Calculated properties

CaPbTi₂O₆ in P4/mmm, at 4 GPa | PBEsol+U | volume: 12 Å³/atom
ordered Ta₀.₅Nb₀.₅Co₂ in P6̄m2, spins alternating (11-20) planes | DFT (PBE) | volume: 13 Å³/atom
Ga₂ScBN₄ in Pm | SevenNet-l3i5 (machine-learned potential) | volume: 11 Å³/atom
ordered Ge₀.₅Si₀.₅O₂ in I4₁md, +1% uniaxial strain along [110] | rigid-ion Morse (force field) | volume: 9 Å³/atom
TiInN₂ in C2/m, +1% uniaxial strain along [010] | DFT (PBE) | volume: 12 Å³/atom
delta-tantalum nitride in Fm3̄m | r2SCAN meta-GGA | volume: 11 Å³/atom [lab value: TaN (P6/mmm): volume 11.31 Å³/atom (diffraction)]
Tb₂Fe₁₇C₂ in C2/m | DFT (PBE) | volume: 13 Å³/atom
CsCaBr₂I in Pmma | DFT (PBE) | volume: 42 Å³/atom
ordered Ti₀.₅Zr₀.₅O₂ in R3̄m, at 9 GPa | rigid-ion Morse (force field) | volume: 10 Å³/atom
In3P2As in Pmm2, -2% biaxial strain in the (001) plane | GFN1-xTB (tight binding) | volume: 27 Å³/atom
BaSrHf₂O₆ in P4/mmm, -1.5% biaxial strain in the (001) plane | DFT (PBEsol) | volume: 14 Å³/atom
RuCo₃ in C2/m | PET-OMat-S (machine-learned potential) | volume: 12 Å³/atom
La₂RuTiO₆ in Fm3̄m | DFT-LDA | volume: 12 Å³/atom
Co2Ni2GeSi3 in Pm | SevenNet-0 (machine-learned potential) | volume: 12 Å³/atom
Ti₂CrCN₂ in P3̄m1, -2.25% biaxial strain in the (11-20) plane | DFT (PBEsol) | volume: 9 Å³/atom
ordered TaAs₀.₅P₀.₅ in Imm2 | PET-OMAD-S (machine-learned potential) | volume: 16 Å³/atom